Within PET-OMat-S (machine-learned potential), VFe4AlPb2 in R-3m is found to have a K_0 of 132 GPa.
LaPdMnGe2 in F222 was studied in HSE, where its volume equals 20 Å^3/atom.
Within PET-OMat-S (machine-learned potential), WGeSi in P-62m is found to have a volume of 15 Å^3/atom.
Within GGA-PBEsol, YCuTe₂O₈ in P-1, #2 (in the YCuW₂O₈ lattice) is found to have a density of electronic states g(E) within roughly 0.4 eV on either side of the Fermi level of 0.217 states/eV per atom.
SbScSe2Te in Cm was studied in r2SCAN+D3(BJ), where its avg. NN distance at the Sc site (5 neighbors) equals 2.755 Å.
Ti₂InN in R-3m, #166 was studied in r²SCAN, where its phonon-limited basal-plane resistivity at 300 K equals 42.33 μΩ·cm, its c-axis electron-phonon resistivity at 300 K equals 38.60 μΩ·cm, its e-ph coupling constant equals 0.643 and its electron mean free path (EMFP) at 300 K equals 5.669 nm.
Within GGA-PBEsol, InTaTe₄ in P2/c, #13 is found to have a volume of 30 Å^3/atom.
Within r²SCAN, SnGe₂S₆ in C2/c, #15 (in the SnGe₂Se₆ lattice) (remark: without LO-TO splitting) is found to have a highest-frequency Γ mode without LO–TO splitting of 396 cm-1.
Within MEAM (force field), CsCl-type NiMn (+1.5% [111] uniaxial strain) is found to have a volume of 12 Å^3/atom. Experimentally, unstrained NiMn (Pm-3m) has a volume of 13.23 Å³/atom (diffraction).
Within SevenNet-l3i5+D3(BJ) (machine-learned potential), alpha-MgCl2 in R-3m (+3.6% shear strain between [1-100] and [11-20]) (remark: without LO-TO splitting) is found to have a highest-frequency Γ mode without LO–TO splitting of 333 cm-1.
YSeF (yttrium selenide fluoride) in Pnma, #62 was studied in r²SCAN (remark: doubtful), where its average high-frequency dielectric constant equals 4.700 and its zero-frequency electronic refractive index (directional average) equals 2.168.
Within PET-OMat-S (machine-learned potential), AgZrRuRh in F-43m, #216 is found to have a Hill shear modulus of 34.46 GPa, an E_VRH of 96.58 GPa, an elastic modulus C11 of 172.6 GPa, an elastic modulus C12 of 158.4 GPa, an elastic modulus C44 of 83.96 GPa and a ν_VRH of 0.401.
Within GGA-PBEsol, Na₂InGaH₄ in Amm2, #38 is found to have a lowest zone-center optical phonon frequency (negative if imaginary) of -33.68 cm-1.
InAlSe₃ in Cc, #9 was studied in LDA, where its lowest zone-center optical phonon frequency (negative if imaginary) equals 47.80 cm-1.
Within LDA, NiAuAgIn₂ in P3m1, #156 is found to have a density of electronic states g(E) within roughly 0.2 eV on either side of the Fermi level of 0.459 states/eV per atom.
Within GGA-PBEsol, NiAg2Cu3 in P2/m is found to have a volume of 13 Å^3/atom.
KNaSn₂Bi₂ in P4mm, #99 was studied in GGA-PBEsol, where its ΔH_f equals -0.2 eV atom⁻¹.
Within r²SCAN, CaPdBi in F-43m is found to have a volume of 26 Å^3/atom.
Within HSE, LaRu2Ge2 in I4/mmm (on the lattice of LaCo2Ge2) is found to have a density of electronic states g(E) within roughly 0.2 eV on either side of the Fermi level of 0.400 states/eV per atom.
Within PBE0, SiC in P42/mnm (-3% uniaxial strain along [100]) is found to have a computed lowest direct band-gap energy E_dir of 4.233 eV. As measured, unstrained SiC (cubic, F-43m) has a smallest direct gap of 6.0 eV (300 K).
Within GGA-PBEsol, WN₂ (tungsten dinitride) in P-6m2, #187 (-2.4% equibiaxial strain in (10-10)) (remark: without LO-TO splitting) is found to have a highest-frequency Γ mode without LO–TO splitting of 1209 cm-1.
Within HSE, Mo₂Ru₃Ni in P3m1, #156 (remark: without LO-TO splitting) is found to have a highest-frequency Γ mode without LO–TO splitting of 244 cm-1.
Ti₃MoCuNi in I4/mmm, #139 was studied in AM05, where its density of electronic states g(E) within roughly 0.4 eV on either side of the Fermi level equals 1.128 states/eV per atom.
Within SG4, Sc₂Pt₃Zn in P-3m1, #164 is found to have a density of electronic states g(E) within roughly 0.2 eV on either side of the Fermi level of 0.509 states/eV per atom.